{"formula": "LiVHP3O10", "sg": "Pca2_1, #29", "xc": "r2SCAN+U+rVV10", "remark": "the magnetic order is undecided", "maximum local magnetic moment [μ_B]": 1.54, "magnetisation μ0M [T]": 0.11, "energy of the lowest non-ferromagnetic order relative to the ferromagnetic state [meV per magnetic atom]": 0.0}
{"formula": "BiRu2O6", "sg": "P-31m, #162", "xc": "r2SCAN", "maximum local magnetic moment [μ_B]": 1.29, "magnetisation μ0M [T]": 0.00, "energy of the lowest non-ferromagnetic order relative to the ferromagnetic state [meV per magnetic atom]": -39}
{"formula": "Mn8Si2B3", "sg": "Pmmn, #59", "xc": "r2SCAN", "remark": "the magnetic order is undecided", "maximum local magnetic moment [μ_B]": 3.16, "magnetisation μ0M [T]": 0.00, "absolute value of the spin polarization at EF [%]": 0.00, "energy of the lowest non-ferromagnetic order relative to the ferromagnetic state [meV per magnetic atom]": -3}
{"formula": "Sr2NiWO6", "sg": "I4/m", "xc": "r2SCAN", "maximum local magnetic moment [μ_B]": 1.66, "magnetisation μ0M [T]": 0.00, "energy of the lowest non-ferromagnetic order relative to the ferromagnetic state [meV per magnetic atom]": -24, "lab value": "ordered moment = 1.9 μB (for Ni, give or take 0.2, at 1.5 K, by neutron diffraction, on a powder)"}
{"formula": "6H-Ba3ErMn2O9", "xc": "r2SCAN", "remark": "4f moments left out", "maximum local magnetic moment [μ_B]": 2.20, "magnetisation μ0M [T]": 0.28, "absolute value of the spin polarization at EF [%]": 100, "energy of the lowest non-ferromagnetic order relative to the ferromagnetic state [meV per magnetic atom]": 4}
{"formula": "MgMo2O4", "sg": "Fd-3m, #227", "xc": "HSE06", "maximum local magnetic moment [μ_B]": 1.58, "magnetisation μ0M [T]": 0.00}
{"formula": "CuC4H4O4·H2O", "sg": "P-1", "xc": "r2SCAN+rVV10", "maximum local magnetic moment [μ_B]": 0.67, "magnetisation μ0M [T]": 0.00, "energy of the lowest non-ferromagnetic order relative to the ferromagnetic state [meV per magnetic atom]": -26}
{"formula": "CaCuO2", "sg": "Cmmm, #65", "xc": "r2SCAN+U", "maximum local magnetic moment [μ_B]": 0.58, "magnetisation μ0M [T]": 0.00, "energy of the lowest non-ferromagnetic order relative to the ferromagnetic state [meV per magnetic atom]": -122, "lab value": "CaCuO2 (P4/mmm): ordered moment = 0.51 μB (for Cu)"}
{"formula": "CrGeO4", "sg": "I41md", "xc": "r2SCAN+U", "maximum local magnetic moment [μ_B]": 1.84, "magnetisation μ0M [T]": 0.41, "absolute value of the spin polarization at EF [%]": 100, "energy of the lowest non-ferromagnetic order relative to the ferromagnetic state [meV per magnetic atom]": 30}
{"formula": "Co3Ga2", "sg": "P4/mmm, #123", "xc": "r2SCAN+rVV10", "remark": "the magnetic order is undecided", "maximum local magnetic moment [μ_B]": 2.19, "magnetisation μ0M [T]": 0.49, "absolute value of the spin polarization at EF [%]": 31, "energy of the lowest non-ferromagnetic order relative to the ferromagnetic state [meV per magnetic atom]": 73}
{"formula": "NiV9O15", "sg": "P-1, #2", "xc": "r2SCAN", "remark": "the magnetic order is undecided", "maximum local magnetic moment [μ_B]": 1.50, "magnetisation μ0M [T]": 0.71, "absolute value of the spin polarization at EF [%]": 100, "energy of the lowest non-ferromagnetic order relative to the ferromagnetic state [meV per magnetic atom]": -23}
{"formula": "YMnNi4", "sg": "F-43m, #216", "xc": "r2SCAN", "maximum local magnetic moment [μ_B]": 4.14, "magnetisation μ0M [T]": 0.80, "absolute value of the spin polarization at EF [%]": 73, "energy of the lowest non-ferromagnetic order relative to the ferromagnetic state [meV per magnetic atom]": 30}
{"formula": "TbFeO3", "sg": "Pnma, #62", "xc": "r2SCAN", "remark": "4f moments left out", "maximum local magnetic moment [μ_B]": 3.80, "magnetisation μ0M [T]": 0.00, "energy of the lowest non-ferromagnetic order relative to the ferromagnetic state [meV per magnetic atom]": -283, "lab value": "ordered moment = 8.6 μB (for Tb, 1.5 K), saturation magnetisation = 0.0137 T (orthoferrite, weak net moment of canted antiferromagnet)"}
{"formula": "Gd4CoCd", "sg": "F-43m, #216", "xc": "r2SCAN", "maximum local magnetic moment [μ_B]": 7.51, "magnetisation μ0M [T]": 0.00, "absolute value of the spin polarization at EF [%]": 0.00}
{"formula": "Ru2MnSn", "sg": "Fm-3m", "xc": "r2SCAN", "maximum local magnetic moment [μ_B]": 3.63, "magnetisation μ0M [T]": 0.00, "absolute value of the spin polarization at EF [%]": 0.00, "energy of the lowest non-ferromagnetic order relative to the ferromagnetic state [meV per magnetic atom]": -108, "lab value": "ordered moment = 3.4 μB (for Mn, 15 K, neutron powder diffraction)"}
{"formula": "CuAlCr4S8", "sg": "F-43m, #216", "xc": "r2SCAN", "maximum local magnetic moment [μ_B]": 2.74, "magnetisation μ0M [T]": 0.00, "energy of the lowest non-ferromagnetic order relative to the ferromagnetic state [meV per magnetic atom]": -3, "lab value": "ordered moment = 2.2 μB (for Cr, 2 K, powder neutron diffraction)"}
{"formula": "MgVP4O12", "sg": "C2/c, #15", "xc": "HSE06", "remark": "the magnetic order is undecided", "maximum local magnetic moment [μ_B]": 2.26, "magnetisation μ0M [T]": 0.16, "energy of the lowest non-ferromagnetic order relative to the ferromagnetic state [meV per magnetic atom]": 0.0}
{"formula": "alpha-MnMoO4", "sg": "C2/m, #12", "xc": "r2SCAN+U", "maximum local magnetic moment [μ_B]": 4.16, "magnetisation μ0M [T]": 0.00, "energy of the lowest non-ferromagnetic order relative to the ferromagnetic state [meV per magnetic atom]": -4}
{"formula": "Fe5Ni3", "sg": "P4/mmm, #123", "xc": "r2SCAN", "maximum local magnetic moment [μ_B]": 2.95, "magnetisation μ0M [T]": 2.06, "absolute value of the spin polarization at EF [%]": 58, "energy of the lowest non-ferromagnetic order relative to the ferromagnetic state [meV per magnetic atom]": 29, "lab value": "Fe0.625Ni0.375 (alloy): saturation moment per atom = 1.914 μB (2 K, mean moment, mainly fcc)"}
{"formula": "GdNbO4", "sg": "C2/c, #15", "xc": "r2SCAN", "maximum local magnetic moment [μ_B]": 6.88, "magnetisation μ0M [T]": 0.00, "energy of the lowest non-ferromagnetic order relative to the ferromagnetic state [meV per magnetic atom]": -1}
{"formula": "Ba2MnF6", "sg": "P-3m1", "xc": "r2SCAN+U", "remark": "the magnetic order is undecided", "maximum local magnetic moment [μ_B]": 4.24, "magnetisation μ0M [T]": 0.00, "energy of the lowest non-ferromagnetic order relative to the ferromagnetic state [meV per magnetic atom]": 0.0}
{"formula": "Y2FeCo2", "sg": "Cmce, #64", "xc": "r2SCAN", "maximum local magnetic moment [μ_B]": 2.55, "magnetisation μ0M [T]": 0.00, "absolute value of the spin polarization at EF [%]": 0.00, "energy of the lowest non-ferromagnetic order relative to the ferromagnetic state [meV per magnetic atom]": -30}
{"formula": "Co3Pd", "sg": "P63/mmc", "xc": "r2SCAN", "maximum local magnetic moment [μ_B]": 2.05, "magnetisation μ0M [T]": 1.46, "absolute value of the spin polarization at EF [%]": 38, "energy of the lowest non-ferromagnetic order relative to the ferromagnetic state [meV per magnetic atom]": 95}
{"formula": "Mg3NiO4", "sg": "Pm-3m, #221", "xc": "r2SCANh", "maximum local magnetic moment [μ_B]": 1.64, "magnetisation μ0M [T]": 0.00, "energy of the lowest non-ferromagnetic order relative to the ferromagnetic state [meV per magnetic atom]": -154}
{"formula": "Hf2Zr3In3", "sg": "P6_3/mcm, #193", "xc": "r2SCAN", "remark": "the magnetic order is undecided", "maximum local magnetic moment [μ_B]": 0.22, "magnetisation μ0M [T]": 0.07, "absolute value of the spin polarization at EF [%]": 16, "energy of the lowest non-ferromagnetic order relative to the ferromagnetic state [meV per magnetic atom]": 4}
{"formula": "charge-disproportionated CaFeO3", "xc": "HSE06", "maximum local magnetic moment [μ_B]": 3.85, "magnetisation μ0M [T]": 0.88, "lab value": "ordered moment = 3.5 μB (for Fe, the larger of two sites' moments, by neutron diffraction)"}
{"formula": "Cs3Mn3V4O16", "sg": "P-1", "xc": "r2SCAN+U", "remark": "the magnetic order is undecided", "maximum local magnetic moment [μ_B]": 3.36, "magnetisation μ0M [T]": 0.32, "energy of the lowest non-ferromagnetic order relative to the ferromagnetic state [meV per magnetic atom]": 0.0}
{"formula": "MgVO3", "sg": "Cmcm, #63", "xc": "r2SCAN+U+rVV10", "remark": "the magnetic order is undecided", "maximum local magnetic moment [μ_B]": 0.72, "magnetisation μ0M [T]": 0.00, "energy of the lowest non-ferromagnetic order relative to the ferromagnetic state [meV per magnetic atom]": 0.0}
{"formula": "Ni6AlGe", "sg": "P4/mmm, #123", "xc": "r2SCAN", "maximum local magnetic moment [μ_B]": 0.34, "magnetisation μ0M [T]": 0.17, "absolute value of the spin polarization at EF [%]": 73, "energy of the lowest non-ferromagnetic order relative to the ferromagnetic state [meV per magnetic atom]": 13}
{"formula": "FePt5", "sg": "Cmmm, #65", "xc": "r2SCAN+rVV10", "maximum local magnetic moment [μ_B]": 3.55, "magnetisation μ0M [T]": 0.69, "absolute value of the spin polarization at EF [%]": 12, "energy of the lowest non-ferromagnetic order relative to the ferromagnetic state [meV per magnetic atom]": 18}
{"formula": "Mg2FeO2(BO3)", "sg": "Pbam", "xc": "r2SCAN+U", "maximum local magnetic moment [μ_B]": 3.98, "magnetisation μ0M [T]": 0.00, "energy of the lowest non-ferromagnetic order relative to the ferromagnetic state [meV per magnetic atom]": -8}
{"formula": "MnPdGe", "sg": "P-62m, #189", "xc": "r2SCAN", "maximum local magnetic moment [μ_B]": 3.92, "magnetisation μ0M [T]": 0.92, "absolute value of the spin polarization at EF [%]": 0.00, "energy of the lowest non-ferromagnetic order relative to the ferromagnetic state [meV per magnetic atom]": 9, "lab value": "net moment = 1.17 μB/atom (at 6 K)"}